Simulation summary

[r²SCAN] FeO3V (R3c, #161), +3% biaxial strain in the (0001) plane, other dimensions held: average DOS within approximately ±0.2 eV of the Fermi level = 0.943 states/eV per atom, spin polarization near the Fermi level = 4.04 %, largest single-site spin moment (m_max) = 3.951 μ_B, half-trace of the in-plane stress tensor (compression negative) = 13.32 GPa
[rev-vdW-DF2] MoPtSe6Zr (R3, #146): average DOS within approximately ±0.2 eV of the Fermi level = 0.480 states/eV per atom, spin polarization near the Fermi level = 66.01 %, largest single-site spin moment (m_max) = 1.445 μ_B
[PBEsol] O9Pb3TiZr2 (Pm, #6), -1% biaxial strain in the (001) plane: volume = 13.8 A^3/atom
[PW91] MgO (Fm-3m, #225), -1.5% uniaxial strain along [110]: volume = 9.7 A^3/atom; vs observed: unstrained MgO (Fm-3m): volume = 9.34 Å³/atom (296 K, diffraction)